First-principles data

| crystal | space group | case | measured | functional | remark | result |
|---|---|---|---|---|---|---|
| NbFe2 | I4/mmm, tetragonal | - | NbFe2 (C14 Laves (MgZn2 type), P63/mmc): formation enthalpy = -40.8 kJ/mol, or -0.141 eV/atom (drop solution calorimetry) | GGA-PBEsol | - | formation energy from the elements 0.0 eV per atom |
| CuNi3 | Fmmm, orthorhombic | - | - | r²SCAN | - | mean density of states in a window of roughly ±0.4 eV centred on EF 0.960 states/eV per atom; degree of spin polarisation around EF -66.99 %; Γ-point frequency of the computational cell's topmost phonon branch 300.2 cm-1; maximum local spin moment 0.743 Bohr magnetons |
| CsRbLi2SnSe4 | P2 | - | - | r²SCAN | without LO-TO splitting | ω_max(Γ) 361 cm-1 |
| AgGaGeSeS3 | P1, triclinic | - | - | GGA-PBEsol | without LO-TO splitting | ω_max(Γ) 373 cm-1 |
| NaMgAs | R-3m | - | NaMgAs (P4/nmm): volume = 23.18 Å³/atom (diffraction) | PET-MAD-S 1.6 (machine-learned potential) | - | average volume per atom 23 Å3/atom |
| La4Ga4O4Se3S5 | Pm | - | - | HSE | - | average electron effective mass 0.56 mₑ |
| Zn4SSe2Te | R3m, rhombohedral | - | - | GGA-PBEsol | - | average volume per atom 19 Å3/atom |
| ScNbO4 | Pnc2, orthorhombic | - | - | PET-OMAD-S (machine-learned potential) | - | B0 156 GPa |
| NbWCr2 | Fm-3m, cubic | cell parameters taken from VWCr2 | - | LDA | - | calculated bandgap energy 0.0 eV |
| Mg6SnS8 | Fm-3m, cubic | - | - | GGA-PBEsol | without LO-TO splitting | ω_max(Γ) 359 cm-1 |
| InGa4P2As3 | R3m, rhombohedral | - | - | GGA-PBEsol | - | C13 35.38 GPa; C33 145.9 GPa; C44 36.68 GPa; νH 0.254; Vickers hardness (empirical model) 6.296 GPa; aggregate compressional wave velocity VP 5.039 km s⁻¹ |
| HfZr2NiRu2 | I4mm, tetragonal | - | - | HSEsol | - | calculated bandgap energy 0.0 eV |
| CuC2NH2I | P-1 | - | - | PET-MAD-S 1.6+D3(BJ) (machine-learned potential) | - | B0 19 GPa |
| InAl3N3As | R3m | - | - | SCAN | - | mean density of states in a window of roughly ±0.2 eV centred on EF 0.117 states/eV per atom |
| ScZrAu6 | P4/mmm, tetragonal | - | - | HSE12 | - | mean density of states in a window of roughly ±0.2 eV centred on EF 0.540 states/eV per atom |
| rock-salt ZrN | Fm-3m | +2.4% uniaxial strain along [001], other dimensions held | unstrained ZrN (NaCl type, Fm-3m): resistivity = 14 μΩ cm | GGA-PBEsol | - | intrinsic resistivity at 300 K 13 μΩ cm |
| Ca3Mg2Al | P4/mmm, tetragonal | - | - | GGA-PBEsol | - | formation energy from the elements -0.1 eV per atom |
| Pt2SSe | P-4m2, tetragonal | [110] axis strained uniaxially by -2% | - | r²SCAN | - | average volume per atom 20 Å3/atom |
| TaGeSi | I4mm, tetragonal | - | - | BEEF-vdW | - | mean density of states in a window of roughly ±0.2 eV centred on EF 0.283 states/eV per atom; Fermi velocity averaged over the Fermi surface 7.648 10⁵ m/s |
| MgZn3S2Se2 | P3m1, trigonal | - | - | r²SCAN | - | crystallographic density Dx 4.185 g/cm^3; average distance from each atom to its closest neighbor 2.389 Å; lattice parameter a 3.955 Å; unit cell dimension c 12.96 Å; mean bond length between the Mg site and its 4 nearest neighbours 2.466 Å |
| FeNi5 | P4/mmm, tetragonal | - | - | WC | - | mean density of states in a window of roughly ±0.2 eV centred on EF 1.296 states/eV per atom; degree of spin polarisation around EF -70.79 %; maximum local spin moment 2.597 Bohr magnetons |
| TiSiO4 | P2/c | on the lattice of SnSiO4 | - | r²SCAN | - | average distance from each atom to its closest neighbor 1.834 Å; mean bond length between the Ti site and its 6 nearest neighbours 2.019 Å |
| GaP | P-6m2, hexagonal | - | - | optB88-vdW | - | mean density of states in a window of roughly ±0.2 eV centred on EF 0.431 states/eV per atom; Fermi velocity averaged over the Fermi surface 9.782 10⁵ m/s; E − EZB 549.2 meV per atom |
| Cu2Se | C2/m | - | Cu2Se (fluorite, Fm-3m): band gap = 1.2 eV (300 K, direct, uncertain) | HSE06+D3(BJ) | - | calculated bandgap energy 0.0 eV |
| wurtzite MgSe | P63mc | - | - | PET-OMAD-S (machine-learned potential) | - | mean κ_lat (T = 300 K) 11.93 W/(m K); lattice thermal conductivity perpendicular to the c axis at 300 K 11.49 W/(m K); c-axis component of the lattice thermal conductivity tensor at 300 K 12.82 W/(m K); κl,avg (300 K, no isotope scattering) 12.52 W/(m K) |
| CdI2-type VTe2 | - | +4.5% [1-100]/[11-20] shear strain | - | TM | - | magnetization M 0.4 μB per atom |
| MgZnTe2 | P-4m2 | 2 + 2 superlattice | - | PET-OMAD-S (machine-learned potential) | - | average volume per atom 31 Å3/atom |
| PrNiSi | P4/nmm, tetragonal | - | - | EV93 | - | mean density of states in a window of roughly ±0.2 eV centred on EF 2.461 states/eV per atom; degree of spin polarisation around EF 76.46 %; maximum local spin moment 2.010 Bohr magnetons |
| Zr3N4 | C2/m | - | Zr3N4 (cubic Th3P4 type, I-43d): band gap = 1.6 eV (direct; spectroscopy combined with theory, soft X-ray spectroscopy) | r2SCAN0 | - | calculated bandgap energy 2.7 eV |
| α-GeS | - | [001] axis strained uniaxially by -0.8% | unstrained GeS (orthorhombic, Pnma): band gap = 1.8 eV | r2SCANh | - | calculated bandgap energy 1.8 eV |
| half-Heusler MgPtSb | - | - | - | GGA-PBEsol | - | B0 103 GPa |
| InGa5N5As | P3m1 | - | - | PET-OMat-S+D3(BJ) (machine-learned potential) | - | average volume per atom 14 Å3/atom |